Simulation summary

r2SCAN meta-GGA predicts that substoichiometric polar Pca2_1 Hf₀.₅Zr₀.₅O₂ with uncompensated oxygen vacancies occupying 1.56% of the O sublattice ((111)-oriented film at 0% biaxial strain, single Hf₁₆Zr₁₆O₆₃ special quasirandom structure) (remark: not checked against measurements) has a lattice constant a of 5.264 Å, a lattice constant b of 5.054 Å and a lattice constant c of 5.071 Å.
DFT (PBEsol) gives a (111)-oriented rock-salt MgO/BeO superlattice (cation planes per layer: 2 and 1 alternating, stress: 0, space group: P1, axes: pseudocubic, a ≤ b ≤ c) (remark: not checked against measurements; the rock-salt cell is probably only metastable; the rock-salt cell is far from its ideal form; functionals give different space groups) a lattice constant a of 4.170 Å, a lattice constant b of 4.211 Å, a lattice constant c of 4.244 Å, a volume per formula unit of 18.61 Å³ and a largest deviation of a cell angle from 90° of 2.7 degrees.
In the lab, CoLuC2 (Amm2) shows a = 3.421, b = 4.488, c = 5.989 Å (295 K, powder X-ray diffraction, on the paper's own axes). r2SCAN meta-GGA predicts that CoLuC₂ in Amm2 (cell setting with a < b < c) has a lattice constant a of 3.435 Å, a lattice constant b of 4.442 Å and a lattice constant c of 5.910 Å.
HSE06 hybrid DFT gives wurtzite Al0.75Sc0.25N with Y on 16.7% of the cation sites (stress-free, one quasi-random Al28Sc12Y8N48 cell) (remark: not checked against measurements) a lattice constant a of 3.353 Å and a lattice constant c of 5.056 Å.
r2SCAN meta-GGA gives Y,Ge-codoped polar orthorhombic (Pca2_1) ZrO₂ with Y on 12.5% and Ge on 6.25% of the cation sites and compensating vacancies on 3.12% of the O sites (cell and ions relaxed to zero stress, single Zr₂₆Y₄Ge₂O₆₂ SQS cell) (remark: not checked against measurements; the polar phase is strongly distorted) a lattice constant a of 5.276 Å, a lattice constant b of 5.113 Å and a lattice constant c of 5.140 Å.
DFT-LDA gives yttrium-doped Hf₀.₅Zr₀.₅O₂ in the polar Pca2_1 phase, Y on 12.5% of cation sites with compensating V_O on 3.12% of O sites ((001)-oriented film at 0% biaxial strain, single Hf₁₄Zr₁₄Y₄O₆₂ special quasirandom structure) (remark: not checked against measurements) a lattice constant a of 5.195 Å, a lattice constant b of 5.036 Å and a lattice constant c of 5.078 Å.
When NiSrGe2 (Cmcm) is measured, a = 4.429, b = 17.42, c = 4.2 Å (single crystal, single-crystal X-ray diffraction, on the paper's own axes). r2SCAN meta-GGA predicts that NiSrGe₂ in Cmcm (c < a < b setting) has a lattice constant a of 4.406 Å, a lattice constant b of 17.157 Å and a lattice constant c of 4.176 Å.
r2SCAN meta-GGA predicts that Gd-doped zinc-blende GaN (50% of cations replaced) (cell and ions relaxed to zero stress, single Ga₂₄Gd₂₄N₄₈ SQS cell) (remark: not checked against measurements) has a lattice constant a of 4.908 Å.
r²SCAN+rVV10 predicts that rocksalt-structured AlN with 16.7% of its cation sites taken by Li and 16.7% by V (cell and ions relaxed to zero stress, single Al₃₂Li₈V₈N₄₈ SQS cell) (remark: not checked against measurements) has a lattice constant a of 4.065 Å.
Experiment gives MoP2 (Cmc21) a = 3.145, b = 11.184, c = 4.984 Å (X-ray powder diffraction, on the paper's own axes). r2SCAN meta-GGA gives MoP2 in Cmc21 (axes a < c < b) a lattice constant a of 3.162 Å, a lattice constant b of 11.199 Å and a lattice constant c of 5.000 Å.
DFT-LDA gives layered hexagonal AlN co-doped with 8.33 cat% Mg and 8.33 cat% Hf, held flat (cell and ions relaxed to zero stress, single Al₄₀Mg₄Hf₄N₄₈ SQS cell) (remark: not checked against measurements) a lattice constant a of 3.332 Å and a lattice constant c of 4.182 Å.
r2SCAN meta-GGA predicts that SrAlSi in P-6m2 has a lattice constant a of 4.255 Å and a lattice constant c of 4.767 Å.
r2SCAN meta-GGA predicts that rock salt Al0.83Sc0.17N with compensating vacancies on 4.17% of the cation sites and compensating vacancies on 4.17% of the N sites (cell and ions relaxed to zero stress, single Al₃₈Sc₈N₄₆ SQS cell) has a lattice constant a of 4.142 Å.
DFT (PBEsol) gives polar orthorhombic (Pca21) HfO2 with Sc on 6.25% of the cation sites and compensating vacancies on 1.56% of the O sites (stress-free, one quasi-random Hf30Sc2O63 cell) (remark: not checked against measurements) a lattice constant a of 5.221 Å, a lattice constant b of 5.017 Å and a lattice constant c of 5.053 Å.
Experiment gives GaAs (F-43m) a = 5.653 Å (single crystal, n-type, net donors 1e16 cm-3). r2SCAN meta-GGA gives GaAs (gallium monoarsenide) in F4̄3m (at a constant hydrostatic pressure of 8 GPa) a lattice constant a of 5.502 Å.
r2SCAN meta-GGA gives strontium-doped HfO₂ in the polar Pca2_1 phase, Sr on 3.12% of cation sites with compensating V_O on 1.56% of O sites ((001)-oriented film at -1% biaxial strain, single Hf₃₁SrO₆₃ special quasirandom structure) (remark: not checked against measurements) a lattice constant a of 5.207 Å, a lattice constant b of 4.985 Å and a lattice constant c of 5.115 Å.
r2SCAN meta-GGA predicts that antimony-doped Hf₀.₅Zr₀.₅O₂ in the polar Pca2_1 phase, Sb on 18.8% of cation sites with compensating V_O on 4.69% of O sites (cell and ions relaxed to zero stress, single Hf₁₃Zr₁₃Sb₆O₆₁ SQS cell) (remark: not checked against measurements) has a lattice constant a of 5.348 Å, a lattice constant b of 5.098 Å and a lattice constant c of 5.139 Å.
r²SCAN+rVV10 predicts that nitrogen-deficient layered hexagonal Al₀.₆₇Sc₀.₃₃N (no buckling allowed) with Mg at a cation fraction of 12.5% compensated by vacancies at 4.17% of the nitrogen positions (cell and ions relaxed to zero stress, single Al₂₆Sc₁₆Mg₆N₄₆ SQS cell) (remark: not checked against measurements) has a lattice constant a of 3.478 Å and a lattice constant c of 4.296 Å.
r2SCAN meta-GGA predicts that layered hexagonal (held flat) GaN with B on 8.33% of the cation sites (clamped to the wurtzite phase's (0001) plane at -3% biaxial strain, one quasi-random Ga44B4N48 cell) (remark: not checked against measurements) has a lattice constant a of 3.038 Å and a lattice constant c of 6.090 Å.
DFT (PBEsol) gives AlN in the NaCl (B1) structure containing 4.17% lutetium on the metal sites (cell and ions relaxed to zero stress, single Al₄₆Lu₂N₄₈ SQS cell) (remark: not checked against measurements) a lattice constant a of 4.084 Å.
DFT (PBEsol) gives a rutile cell of 8 TiO₂ formula units with substitution of 1 Al for Ti and 1 F for O (most energetically favorable configuration examined, (101) film epitaxially constrained to the RuO₂ lattice, symmetry P1, ideal rutile parent-cell axes) (remark: not checked against measurements; for one orientation of the dopants) a lattice constant a of 4.605 Å, a lattice constant b of 4.466 Å, a lattice constant c of 2.947 Å, a volume per formula unit of 30.30 Å³ and a largest deviation of a cell angle from 90° of 0.9 degrees.
r²SCAN+rVV10 predicts that In- and Ta-codoped o-ZrO₂ (Pca2₁), In at 3.12% and Ta at 3.12% of the cation sublattice (cell and ions relaxed to zero stress, single Zr₃₀InTaO₆₄ SQS cell) (remark: not checked against measurements) has a lattice constant a of 5.269 Å, a lattice constant b of 5.057 Å and a lattice constant c of 5.081 Å.
r2SCAN meta-GGA gives layered hexagonal phase of Al₀.₇₅Sc₀.₂₅N with a gallium cation fraction of 8.33%, constrained to stay flat (εxx = εyy = -1% referred to the wurtzite phase's (0001) plane, one SQS realization, Al₃₂Sc₁₂Ga₄N₄₈) (remark: not checked against measurements) a lattice constant a of 3.195 Å and a lattice constant c of 4.588 Å.
r²SCAN+rVV10 gives layered hexagonal phase of AlN with a lutetium cation fraction of 33.3%, constrained to stay flat (εxx = εyy = +1% referred to the wurtzite phase's (0001) plane, one SQS realization, Al₃₂Lu₁₆N₄₈) (remark: not checked against measurements) a lattice constant a of 3.344 Å and a lattice constant c of 4.633 Å.
DFT (PBEsol) gives layered hexagonal (held flat) Al0.75Sc0.25N with B on 8.33% of the cation sites (clamped to the wurtzite phase's (0001) plane at +3% biaxial strain, one quasi-random Al32Sc12B4N48 cell) (remark: not checked against measurements) a lattice constant a of 3.307 Å and a lattice constant c of 4.383 Å.
r²SCAN+rVV10 gives perovskite SrTiO3 with 2 Ga for Ti and 1 O vacancy in 4 formula units (lowest arrangement found, stress-free, space group Amm2, pseudocubic axes a ≤ b ≤ c) (remark: not checked against measurements) a lattice constant a of 3.868 Å, a lattice constant b of 3.908 Å, a lattice constant c of 3.936 Å, a volume per formula unit of 59.51 Å³ and a mean bond angle at the anions that join octahedra of 169.9 degrees.
DFT-LDA gives nonpolar layered hexagonal Al₀.₇₅Sc₀.₂₅N with its layers held flat and zinc substituting for 4.17% of the cations and oxygen for 4.17% of the anions (cell and ions relaxed to zero stress, single Al₃₄Sc₁₂Zn₂N₄₆O₂ SQS cell) (remark: not checked against measurements) a lattice constant a of 3.377 Å and a lattice constant c of 4.218 Å.
Measurements on La11Ni4In9 (Cmmm) find a = 15.017 Å (polycrystal, powder X-ray diffraction, on the paper's own axes). r2SCAN meta-GGA gives La11Ni4In9 in Cmmm (axes c < a < b) a lattice constant a of 15.071 Å, a lattice constant b of 22.535 Å and a lattice constant c of 3.853 Å.
r2SCAN meta-GGA predicts that NiScSi₃ in Cmmm (c < a < b setting) has a lattice constant a of 3.835 Å, a lattice constant b of 20.595 Å and a lattice constant c of 3.819 Å.
r2SCAN meta-GGA predicts that aluminum-doped ZrO₂ in the polar Pca2_1 phase, Al on 6.25% of cation sites with compensating V_O on 1.56% of O sites ((001)-oriented film at -3% biaxial strain, single Zr₃₀Al₂O₆₃ special quasirandom structure) (remark: not checked against measurements) has a lattice constant a of 5.118 Å, a lattice constant b of 4.903 Å and a lattice constant c of 5.176 Å.
r²SCAN+rVV10 predicts that wurtzite Al₀.₇₅Sc₀.₂₅N doped with 8.33% La on the cation sites ((0001)-oriented film at +3% biaxial strain, single Al₃₂Sc₁₂La₄N₄₈ special quasirandom structure) (remark: not checked against measurements) has a lattice constant a of 3.391 Å and a lattice constant c of 4.925 Å.
DFT (PBEsol) predicts that Al₀.₆₇Sc₀.₃₃N in the NaCl (B1) structure containing 16.7% gallium on the metal sites (cell and ions relaxed to zero stress, single Al₂₄Sc₁₆Ga₈N₄₈ SQS cell) has a lattice constant a of 4.238 Å.